Simulation summary

Compound  Symmetry  System  Method  Remark  Result  experiment
orthorhombic CdSSe$_4$  No. 31  -0.8% axial strain in the [100] direction  r²SCAN+D3(BJ)  -  mean electron mass 1.08 electron masses  -
trigonal Te  No. 154  -3% axial strain in the [1$\bar{1}$00] direction  PBE+D3(BJ)  -  lowest optical phonon at the zone centre (negative if imaginary) 76.86 cm⁻¹  -
anatase-type ZrO2  I41/amd  -  GW (G₀W₀@PBEsol)  -  calculated smallest direct gap 5.981 eV  ZrO2 (monoclinic, P21/c): smallest direct gap 5.3 eV (electron energy loss spectroscopy)
trigonal Ge$_2$BiGaTe$_5$  No. 156  biaxially strained by -3% in the (0001) plane  rev-vdW-DF2  -  energy relative to the unstrained cell 12.79 meV/atom; mean in-plane stress, positive in tension -2.435 GPa  -
perovskite CaHfO$_3$  -  biaxially strained by +1.5% in the (100) plane  PBE  doubtful: it includes the strain energy of another functional's geometry  energy relative to the unstrained cell -8.900 meV/atom  -
CdF$_2$  -  2D slab, ε = +3.2% along the shortest lattice translation, zero transverse strain  PBEsol  -  calculated smallest direct gap 3.743 eV  -
InAs  -  +2% strain along the [111] axis, no transverse cell relaxation  GFN1-xTB (tight binding)  without LO-TO splitting  top optical phonon 221 cm⁻¹  unstrained InAs (zincblende, F-43m): highest zone-centre phonon 217.4 cm⁻¹ (300 K, polarized micro-Raman)
Ni4B3  Pnma  -1% biaxial strain in the (001) plane  PBEsol  -  density of states within about 0.4 eV of the Fermi level 0.338 states/eV per atom; energy relative to the unstrained cell 2.266 meV/atom; mean in-plane stress, positive in tension -4.575 GPa  -
Mg3ZnO4  P4/mmm  -3% uniaxial strain along [001]  revPBE+D3(BJ)  -  energy relative to the unstrained cell 8.988 meV/atom; uniaxial stress, positive in tension -10.38 GPa  -
rhombohedral MgZn$_3$SnO$_6$  No. 160  -  PBE  -  lattice constant a 3.383 Å; lattice constant c 40.99 Å; density 5.335 g/cm³; mean distance to the nearest neighbour 2.023 Å  -
hexagonal TlSe  No. 194  +1% biaxial strain parallel to (0001), zero out-of-plane strain  r²SCAN  -  density of states within about 0.2 eV of the Fermi level 0.523 states/eV per atom; mean Fermi velocity 5.594 10⁵ m/s; energy relative to the unstrained cell 1.546 meV/atom; mean in-plane stress, positive in tension 0.603 GPa  -
tetragonal Mg$_2$SnSiN$_4$  No. 82  +1.6% axial strain in the [001] direction  HSE06@PBE  -  calculated smallest direct gap 3.461 eV  -